Crystal & Symmetry & System & measured & Theory & Remark & Volume [Å³/atom] \\
\hline
bct In & - & - & volume = 26.14 Å³/atom (diffraction) & PBEsol & - & 25 \\
Al2 Mg1 & Cmcm & - & - & r²SCAN & - & 18 \\
As2 Ge1 Zn1 & R3m & - & As2 Ge1 Zn1 (I-42d): volume = 22.40 Å³/atom (diffraction) & PBE & - & 24 \\
Pd & Fm-3m & - & volume = 14.75 Å³/atom (diffraction) & rVV10 & - & 16 \\
Cd3ZnS3Se & Pm & +1.5% uniaxial strain along [010] & - & r²SCAN & - & 25 \\
Hf1 S8 Zr3 & P-4m2 & - & - & PBE & - & 21 \\
Al1 Ga1 Sb2 & R3m & -4.5% [11-20] uniaxial strain & - & PBEsol & - & 28 \\
MnSb & Cmcm & - & MnSb (P63/mmc): volume = 21.26 Å³/atom (diffraction) & PET-OMat-S (machine-learned potential) & doubtful & 20 \\
Ga1 In1 S2 & P-6m2 & biaxial ε$_{∥}$ = +2.25%, (0001) plane & - & PBE+D3(BJ) & - & 25 \\
C7 Ge5 & Cm & biaxial ε$_{∥}$ = -0.75%, (010) plane & - & PET-OMAD-S (machine-learned potential) & - & 12 \\
Mo4S7Se & Pm & - & - & GFN1-xTB (tight binding) & doubtful: it relaxed to a cell whose proportions differ from the given one's by over 8% & 18 \\
Cd1 Mg1 O6 Sn2 & R3 & external pressure of 16 GPa & - & PBE & - & 11 \\